DFT results

rhombohedral ordered Sc₀.₅In₀.₅N [#166], +3.6% (0001) biaxial strain, out-of-plane dimension fixed
functional: GGA-PBEsol
remark: without LO-TO splitting
maximum zone-center phonon frequency (no LO-TO splitting): 525 cm-1

AlIn2N3 [P-3m1]
functional: GGA-PBE
remark: without LO-TO splitting
maximum zone-center phonon frequency (no LO-TO splitting): 586 cm-1

rock-salt ScN [Fm-3m], +4.5% biaxial strain in the (001) plane, other dimensions held
functional: GGA-PBEsol
remark: without LO-TO splitting
maximum zone-center phonon frequency (no LO-TO splitting): 311 cm-1
experimental value: ScN (Fm-3m): highest zone-centre phonon 340.7 cm⁻¹ (film, spectroscopic ellipsometry)

cubic CsSrI₃ [#221]
functional: GGA-PBE
remark: without LO-TO splitting
maximum zone-center phonon frequency (no LO-TO splitting): 129 cm-1

rutile-type ZrO₂, same cell size and shape as SnO₂
functional: CHGNet 0.3.0 (machine-learned potential)
remark: without LO-TO splitting
maximum zone-center phonon frequency (no LO-TO splitting): 806 cm-1
experimental value: unstrained ZrO2 (monoclinic, P21/c): highest zone-centre phonon 757 cm⁻¹ (highest Raman-active mode, Raman spectroscopy)

orthorhombic TiSi [#65], +3% (001) biaxial strain, out-of-plane dimension fixed
functional: GGA-PBEsol
remark: without LO-TO splitting
maximum zone-center phonon frequency (no LO-TO splitting): 340 cm-1

elpasolite Cs₂LiYCl₆
functional: GGA-PBEsol
remark: without LO-TO splitting
maximum zone-center phonon frequency (no LO-TO splitting): 281 cm-1

trigonal In₂Ga₃AlN₆ [#156]
functional: SevenNet-l3i5 (machine-learned potential)
remark: without LO-TO splitting
maximum zone-center phonon frequency (no LO-TO splitting): 723 cm-1